DFT results

MACE-MPA-0+D3(BJ) (machine-learned potential) predicts that Sr2Bi2O2S3 [C2/m] (remark: without LO-TO splitting) has a highest-frequency Γ mode without LO–TO splitting of 573 cm⁻¹.

DFT (LDA) predicts that KTaO3 [Pm-3m] (started as Pm-3m) (remark: without LO-TO splitting) has a highest-frequency Γ mode without LO–TO splitting of 564 cm⁻¹. In the lab, it shows a highest zone-centre phonon of 543 cm⁻¹ (powder, 300 K, infrared reflectivity).

DFT (r2SCAN) gives Ba<sub>6</sub>Ca<sub>2</sub>SrZn<sub>3</sub> [Cmm2] (remark: without LO-TO splitting) a highest-frequency Γ mode without LO–TO splitting of 140 cm⁻¹.

DFT (LDA) predicts that ordered Sn<sub>0.25</sub>Si<sub>0.125</sub>Ge<sub>0.625</sub> [Cm] (remark: without LO-TO splitting) has a highest-frequency Γ mode without LO–TO splitting of 380 cm⁻¹.

optPBE-vdW predicts that Hg2Cd2SeTe3 [Fmm2] (remark: without LO-TO splitting) has a highest-frequency Γ mode without LO–TO splitting of 162 cm⁻¹.

rVV10 predicts that Nb<sub>2</sub>PtS<sub>8</sub>Ti [P3m1] (ε<sub>biax</sub> = -1.2% in the (0001) plane) (remark: without LO-TO splitting) has a highest-frequency Γ mode without LO–TO splitting of 382 cm⁻¹.

MACE-MPA-0 (machine-learned potential) predicts that TiHfGaAl [Pmmm] (remark: without LO-TO splitting) has a highest-frequency Γ mode without LO–TO splitting of 274 cm⁻¹.

GFN1-xTB (tight binding) gives B1 vanadium carbide ([110]–[001] shear strain: +2.25%) (remark: without LO-TO splitting) a highest-frequency Γ mode without LO–TO splitting of 432 cm⁻¹.

MACE-MPA-0+D3(BJ) (machine-learned potential) gives AsCaClMg [R-3m] (6 GPa) (remark: without LO-TO splitting) a highest-frequency Γ mode without LO–TO splitting of 318 cm⁻¹.

rVV10 gives PtSe<sub>2</sub>Te<sub>2</sub>Zr [P3m1] (+0.75% uniaxial deformation along [11-20]) (remark: without LO-TO splitting) a highest-frequency Γ mode without LO–TO splitting of 222 cm⁻¹.

PET-MAD-S 1.6+D3(BJ) (machine-learned potential) predicts that AgCuNa<sub>2</sub>Te<sub>2</sub> [P-6m2] (remark: without LO-TO splitting) has a highest-frequency Γ mode without LO–TO splitting of 188 cm⁻¹.

DFT-PBEsol predicts that Mg5O2Te3 [I-4m2] (remark: without LO-TO splitting) has a highest-frequency Γ mode without LO–TO splitting of 471 cm⁻¹.

DFT (r2SCAN) gives Br<sub>2</sub>IK [R-3m] (remark: without LO-TO splitting) a highest-frequency Γ mode without LO–TO splitting of 163 cm⁻¹.

DFT (r2SCAN) predicts that CoMoPtTa [Pmmm] (remark: without LO-TO splitting) has a highest-frequency Γ mode without LO–TO splitting of 248 cm⁻¹.

DFT-PBEsol gives YPtSb [F-43m] (remark: without LO-TO splitting) a highest-frequency Γ mode without LO–TO splitting of 186 cm⁻¹.

DFT-PBEsol predicts that InMg<sub>4</sub>Sn [P4/mmm] (remark: without LO-TO splitting) has a highest-frequency Γ mode without LO–TO splitting of 232 cm⁻¹.

DFT-PBEsol gives AlLa<sub>2</sub>N<sub>5</sub>Sc<sub>2</sub> [R3m] (remark: without LO-TO splitting) a highest-frequency Γ mode without LO–TO splitting of 586 cm⁻¹.

PET-OMAD-S (machine-learned potential) predicts that LiSnAs [R-3m] (-3% biaxial strain in the (10-10) plane) (remark: without LO-TO splitting) has a highest-frequency Γ mode without LO–TO splitting of 360 cm⁻¹.

DFT (r2SCAN) predicts that NaCd2ScSe3S [Cm] (remark: without LO-TO splitting) has a highest-frequency Γ mode without LO–TO splitting of 343 cm⁻¹.

SevenNet-0 (machine-learned potential) predicts that CaCuFTe [P4/nmm] (remark: without LO-TO splitting) has a highest-frequency Γ mode without LO–TO splitting of 261 cm⁻¹.

DFT-PBEsol gives Ag<sub>2</sub>CaInS<sub>4</sub> [I-42m] (remark: without LO-TO splitting) a highest-frequency Γ mode without LO–TO splitting of 315 cm⁻¹.

PET-OMat-S (machine-learned potential) gives N<sub>4</sub>VW<sub>3</sub> [P3m1] (remark: without LO-TO splitting) a highest-frequency Γ mode without LO–TO splitting of 686 cm⁻¹.

r²SCAN+D3(BJ)-ATM predicts that ordered In<sub>0.2</sub>Al<sub>0.8</sub>Sb [I-4m2] (remark: without LO-TO splitting) has a highest-frequency Γ mode without LO–TO splitting of 339 cm⁻¹.

PET-OMat-S (machine-learned potential) gives CoCuRu<sub>2</sub> [R-3m] (remark: without LO-TO splitting) a highest-frequency Γ mode without LO–TO splitting of 263 cm⁻¹.